Calculated properties

[PET-OMAD-S (machine-learned potential)] AsBi3NbTa3 (Cm, No. 8): VRH shear modulus G = 55.09 GPa, E_VRH = 144.5 GPa, Voigt-Reuss-Hill Poisson ratio ν_VRH = 0.312, v_L (polycrystal) = 3.908 km s⁻¹, polycrystalline shear wave velocity = 2.044 km s⁻¹, Debye temperature from elastic wave velocities = 246.5 K
[PET-MAD-S 1.6 (machine-learned potential)] Al2GeTe (I-42d, No. 122): lowest zone-center optical phonon frequency (negative if imaginary) = 80.54 cm-1
[GGA-PBEsol] MgPt2Sc3 (P4/mmm, No. 123): bulk modulus B_0 = 90 GPa
[MS2] double perovskite AlO6Sr2Ta (Fm-3m, No. 225): theoretical band-gap energy = 4.0 eV
[GGA-PBEsol] coesite (O2Si), -0.5% (010) biaxial strain: lowest zone-center optical phonon frequency (negative if imaginary) = 78.06 cm-1, mean high-frequency relative permittivity = 2.688, orientationally averaged refractive index in the long-wavelength limit = 1.639; vs experiment: unstrained O2Si (amorphous): electronic permittivity 2.25; unstrained O2Si (coesite, C2/c): refractive index 1.59 (at 589 nm, single listed index)
[GGA-PBEsol] TiTaRu2 (Cmcm): bulk modulus B_0 = 253 GPa
[MACE-MPA-0 (machine-learned potential)] tetragonal BFe2: volume per atom = 9 Å3/atom; vs experiment: volume 9.24 Å³/atom (diffraction)
[optB88-vdW] Al4LuNb (F-43m, No. 216): bulk modulus B_0 = 109 GPa